First-principles data

When a tellurium-for-phosphorus substitution (Te_P) in tetragonal Ga4PAs3 in P-4m2 (1 in 4) is calculated with HSE, the calculated widest gap near the Fermi level is 1.312 eV and the calculated gap between filled and empty levels is 0.000 eV. When Ga4PAs3 (alloy, F-43m) is measured, the band gap is 1.72 eV (film, photoluminescence). We ran HSE03 on tetragonal CaAuCuGe2 in I-4m2 and found that its calculated band gap is 0.0 eV. When orthorhombic LaAu2ZnAl in F222 is calculated with MACE-MPA-0 (machine-learned potential), the shear modulus (Hill average) is 15.60 GPa, the Young's modulus (Hill average) is 43.93 GPa, the elastic constant C11 is 92.87 GPa, the elastic constant C12 is 63.14 GPa, the elastic constant C13 is 79.44 GPa and the elastic constant C33 is 104.0 GPa. When neutral interstitial oxygen (O_i) in tetragonal WMo14Al in P4/mmm (32-atom cell) is calculated with OFR2, the density of states within about 0.4 eV of the Fermi level is 0.574 states/eV per atom.